Calculated properties

compound	symmetry	case	theory	average volume per atom [A^3/atom]	experiment
Cd1 Mg1 S2	P3m1	+4.5% uniaxial strain parallel to [11-20]	PBE+D4	23.9	-
O4 Ru1 V1	P21/c	(001) biaxial strain, ε = +2%	DFT (PBEsol)	9.3	-
Ge3Si	P3m1	-	DFT (PBEsol)	22.1	-
2H-SiC	P63mc	-	GFN1-xTB (tight binding)	11.3	volume 10.34 Å³/atom (diffraction)
C2 Si3	Cm	-1.2% uniaxial strain parallel to [100]	Tersoff (force field)	11.9	-
Ge2 Pt6 Si1	P-6	(11-20) biaxial strain, ε = -1.6%	DFT (PBEsol)	14.9	-
Ga1 S4 V1	Cmcm	(001) biaxial strain, ε = +1.6%	DFT (PBEsol)	20.7	-
Pb1 S1 Se1 Zn1	P3m1	-	DFT-LDA	27.2	-
Cu1 O1 Pt1 Se1	R3m	-	DFT (PBEsol)	14.1	-
spinel ZnIn2S4	-	-	PET-OMat-S (machine-learned potential)	22.1	volume 21.21 Å³/atom (diffraction)
S6 Sn1 Sr1 Ti2	P4/mmm	-	MACE-MPA-0 (machine-learned potential)	21.5	-
Ag4ClI3	P3m1	-1% uniaxial strain along [11-20]	PET-MAD-S 1.6+D3(BJ) (machine-learned potential)	30.0	-
Mo1 Nb1 P3 Ta1	P3m1	(0001) biaxial strain, ε = +2%	PET-MAD-S 1.6 (machine-learned potential)	15.8	-
Cd2 Mg1 Se1 Te2	P3m1	-	revPBE+D3	32.0	-
Sn3Si7	R3m	-	GFN1-xTB (tight binding)	24.8	-
Ti1 W2	Cmmm	(001) biaxial strain, ε = +0.75%	revPBE	16.4	-
O3 Pr2	P-3m1	-	MACE-MPA-0 (machine-learned potential)	16.1	O3 Pr2 (P321): volume 15.40 Å³/atom (diffraction)
Al2 Bi1 Ru1 Se6	R3	at p = 5 GPa	vdW-DF-cx	21.4	-
B2 Eu1 O6 Zr1	R-3c	-	PBE+U	12.6	-
O3 Si1 Zn1	R32	-	rigid-ion Morse (force field)	9.0	O3 Si1 Zn1 (C2/c): volume 11.05 Å³/atom (diffraction)
Al1 Ga2 P3	I-4m2	(001) biaxial strain, ε = +2%	GFN1-xTB (tight binding)	22.5	-
Br1 Cs2 F6 Te1	Fm-3m	-	DFT (PBEsol)	24.6	-
Pb2HfNbO6	P4/mmm	-	SevenNet-0 (machine-learned potential)	14.2	-
WSTe	R3m	R3m order with 55% unlike pairs	PBE+D3(BJ)	21.5	-
P-AuBr	-	(001) biaxial strain, ε = +2.4%	PBE+D3	26.6	unstrained AuBr (P42/ncm): volume 28.02 Å³/atom (diffraction)
Ba2 O6 Sn1 Zr1	P4/mmm	at p = 4 GPa	DFT (PBEsol)	14.1	-
Cs1 Hg1 Sb1 Se3	Cmc21	(100) biaxial strain, ε = -1%	DFT-LDA	29.3	-
Nd3MnPt5	R-3	-	DFT (PBE)	21.1	-
Bi2 Te3	R-3m	-	PET-OMat-S+D3(BJ) (machine-learned potential)	33.8	volume 33.95 Å³/atom (diffraction)
α-quartz SiO2	-	-	RPBE	13.9	volume 12.56 Å³/atom (298 K, diffraction)
Ag1 Cu1 In2	Pmm2	-	DFT (PBEsol)	18.6	-
Al1 Ga1 O6 Sc2	R3	-	DFT (PBE)	10.7	-